{"formula": "Cs2RbRhCl6 (cesium rubidium rhodium chloride)", "sg": "Fm-3m", "xc": "DFT-PBEsol", "mean atomic volume [Å^3/atom]": 30.6}
{"formula": "Cd5ZnS5Se", "sg": "P3m1", "xc": "DFT (LDA)", "mean atomic volume [Å^3/atom]": 23.7}
{"formula": "GaB3P2Sb2", "sg": "Cmm2", "xc": "DFT-r2SCAN", "mean atomic volume [Å^3/atom]": 16.9}
{"formula": "AlN (aluminum nitride)", "sg": "F-43m", "measured": "AlN (P63mc): volume = 10.43 Å³/atom (diffraction)", "xc": "vdW-DF-cx", "mean atomic volume [Å^3/atom]": 10.6}